Simulation summary

Ca$_2$Ge$_2$Ni$_3$Si$_2$ in Cmcm; r²SCAN; ΔE$_f$ -0.60 eV per atom
Ba$_2$CrO$_6$Ru in R$\bar{3}$m; r²SCAN; ΔE$_f$ -2.41 eV per atom
BrCl$_6$SSb in P$\bar{1}$; r2SCAN+D4; ΔE$_f$ -0.60 eV per atom
Fe$_2$NaO$_6$Pb in P1; r²SCAN; ΔE$_f$ -1.38 eV per atom
OSr$_2$Te in P4/nmm; r2SCAN+rVV10; ΔE$_f$ -2.54 eV per atom
MgO$_3$Pd in R$\bar{3}$; r²SCAN; ΔE$_f$ -1.50 eV per atom
K2Fe2GeAs4 in P42/mcm; r²SCAN; ΔE$_f$ -0.25 eV per atom
Ga$_2$Mg$_5$ in Ibam; PBE; ΔE$_f$ -0.13 eV per atom; vs experiment: formation enthalpy -76.3 kJ/mol (referred to solid Mg and solid Ga)
Co$_2$MnSe$_4$ in Fd$\bar{3}$m; r2SCAN+rVV10; ΔE$_f$ -0.49 eV per atom
NaScBr4 in C2/c; r²SCAN; ΔE$_f$ -1.85 eV per atom
LiNa$_2$Sn in R$\bar{3}$m; r²SCAN; ΔE$_f$ -0.19 eV per atom
Ba$_3$S$_8$V$_2$ in R$\bar{3}$m; PBE; ΔE$_f$ -1.47 eV per atom
CaCu2O2 in I41/amd; PBE; ΔE$_f$ -1.38 eV per atom
brucite H$_2$MgO$_2$ in P$\bar{3}$m1; r2SCAN+rVV10; ΔE$_f$ -1.91 eV per atom; vs experiment: formation enthalpy -924.3 kJ/mol (at 298 K)
Cl$_4$Na$_3$Tl in Pm$\bar{3}$m; r2SCAN+rVV10; ΔE$_f$ -1.82 eV per atom
BaLa$_2$O$_5$Pd in P4/mbm; r²SCAN; ΔE$_f$ -2.90 eV per atom